Compound & Symmetry & Case & experiment & Method & Remark & Result \\
\hline
Al$_{4}$NP$_{3}$ & Cm & substitutional Sn on the Al site (Sn$_{Al}$) (site 3 of 4), 1/16 substitution & - & PBEsol & - & substitution energy 1.95 eV \\
AsGa$_{4}$P$_{3}$ & Cc & neutral Ga on the P site (Ga$_{P}$) (site 1 of 3), 32-atom supercell, referenced to the pure elements & - & LDA & doubtful: it includes the strain energy of another functional's geometry & defect formation energy 1.84 eV \\
La$_{2}$Pt$_{3}$Sn & P6$_{3}$/mmc & neutral Pt monovacancy (V$_{Pt}$) (next to 3 Pt), 36-atom supercell & - & PBEsol & - & density of states within about 0.4 eV of the Fermi level 0.663 states/eV per atom \\
Cl$_{3}$La$_{4}$NS$_{3}$ & P6$_{3}$mc & substitutional C on the N site (C$_{N}$), 1/4 substitution & - & r2SCAN+D3(BJ)-ATM & - & net spin moment of the cell 1 μB; largest spin moment on one atom 0.577 μB \\
AsRh & Pnma & (100) facet, 11.2 Å thin film & bulk AsRh (B31, Pnma): band gap 0 eV (a metal, no gap) & HSE06 & - & calculated band gap 0.00 eV \\
O$_{4}$Sn$_{2}$Ti & P4$_{2}$/mbc & substitutional Mn on the Ti site (Mn$_{Ti}$), 1/4 substitution & - & r2SCAN & - & net spin moment of the cell 3 μB; largest spin moment on one atom 2.744 μB \\
CaN$_{4}$P$_{2}$ & Cc & neutral Ca monovacancy (V$_{Ca}$), 28-atom supercell & - & r2SCAN & - & calculated widest gap near the Fermi level 4.032 eV; calculated gap between filled and empty levels 0.000 eV \\
Cu$_{2}$GeP$_{2}$SiZr$_{2}$ & P$\bar{4}$m2 & - & - & MS-PBEl & - & density of states within about 0.4 eV of the Fermi level 0.156 states/eV per atom \\
NiWP2 & P63/mmc & (10-10) surface, 14.4 Å film & - & HSE06 & - & density of states within about 0.2 eV of the Fermi level 0.333 states/eV per atom \\
Cu$_{2}$O$_{4}$Zn & R3m & - & - & GAM & - & density of states within about 0.4 eV of the Fermi level 0.726 states/eV per atom \\
Al$_{3}$RhRu$_{2}$ & P4/mmm & substitutional Mn on the Rh site (Mn$_{Rh}$), 1/4 substitution & - & HSE06 & - & density of states within about 0.4 eV of the Fermi level 0.263 states/eV per atom; spin polarisation near the Fermi level -6.24 %; net spin moment of the cell 4.579 μB; largest spin moment on one atom 4.240 μB \\
Hf$_{4}$NO & P$\bar{1}$ & neutral B interstitial (B$_{i}$), 36-atom supercell, referenced to the pure elements & - & PBEsol & - & defect formation energy -0.33 eV \\
Cs2RbNbOF5 & I4mm & (100) surface, 6.6 Å film & - & PBEsol & - & surface energy 0.21 J/m2 \\
Cu$_{4}$SSn$_{2}$Te$_{5}$ & P1 & - & - & PBEsol & - & volume 26.4 Å³/atom \\
InNNi$_{3}$ & Pm$\bar{3}$m & substitutional Cd on the In site (Cd$_{In}$), 1/8 substitution & - & optB88-vdW & - & density of states within about 0.4 eV of the Fermi level 0.503 states/eV per atom \\
In$_{3}$Se$_{4}$ & R$\bar{3}$m & freestanding sheet, 1-layer & - & r2SCAN+D3(BJ) & - & energy of formation -0.63 eV/atom \\
As$_{2}$K$_{3}$Na$_{2}$Rb & P3m1 & (11$\bar{2}$0) facet, 13.3 Å thin film & - & HISS & - & ionization energy 2.94 eV \\
ScCu5 & P6/mmm & Zn substituting for Cu (6-fold site), 1 in 30 & - & PET-MAD-S 1.6 (machine-learned potential) & - & substitution energy -0.20 eV \\
Ca$_{2}$CuPd$_{2}$ & Immm & (100) facet, 8.5 Å thin film & - & HISS & doubtful: it includes the strain energy of another functional's geometry & surface energy 0.93 J/m2 \\
Ca$_{3}$GaZn$_{2}$ & P4/mmm & - & - & PBEsol & - & volume 23.6 Å³/atom \\
AgCo$_{2}$Ru & P3m1 & (11$\bar{2}$0) facet, 5.3 Å thin film & - & r2SCAN & - & work function 4.33 eV \\
ZrTa3W8 & P3m1 & - & - & PBEsol & - & bulk modulus 258 GPa \\
CaIrO3-type GeMgO$_{3}$ & - & - & GeMgO3 (Pbca): optical gap 5.68 eV (polycrystal, 295 K, diffuse reflectance) & r2SCAN & - & calculated widest gap near the Fermi level 3.508 eV; calculated gap between filled and empty levels 3.508 eV \\
CRb & Pnma & - & - & HSE06 & - & calculated widest gap near the Fermi level 4.878 eV; calculated gap between filled and empty levels 4.878 eV \\
Hg$_{6}$S$_{5}$Se$_{3}$TeZn$_{3}$ & Cm & two widely spaced dopants & - & Stillinger-Weber (force field) & - & interaction energy of the pair (negative for attraction) -0.111 eV \\
Ag$_{4}$Au$_{4}$Pt & I4/mmm & (001) facet, 8.2 Å thin film & - & EAM (force field) & - & surface energy 1.12 J/m2 \\
ZrTi6Sn4 & R-3m & - & - & PET-OMAD-S (machine-learned potential) & - & energy of formation -0.49 eV/atom \\
LaNiO$_{3}$ & C2/c & (010) facet, 10.9 Å thin film & - & HISS & doubtful: this k-mesh is coarse for a metal & work function 6.43 eV \\
Au$_{4}$InSi & P$\bar{1}$ & (100) facet, 13.4 Å thin film & - & SG4 & doubtful: the cells may differ in a second way, such as a distortion that only some of them made, so their differences needn't come from the stated change & work function 4.40 eV \\
AgLa$_{8}$Sn$_{2}$ & C2/m & - & - & PBEsol & - & elastic Debye temperature 133.0 K \\
Cl$_{2}$I$_{2}$In$_{2}$RbTl & P2/m & - & - & r2SCAN & - & shear modulus (Hill average) 5.57 GPa; Young's modulus (Hill average) 15.00 GPa; highest zone-centre vibration of the computed cell 104.2 cm⁻¹; Poisson's ratio (Hill average) 0.346; longitudinal speed of sound in a polycrystal 2.337 km/s; transverse speed of sound in a polycrystal 1.133 km/s \\
Ag$_{4}$Cu & I4/m & (101) facet, 10.0 Å thin film & - & MEAM (force field) & - & surface energy 1.01 J/m2 \\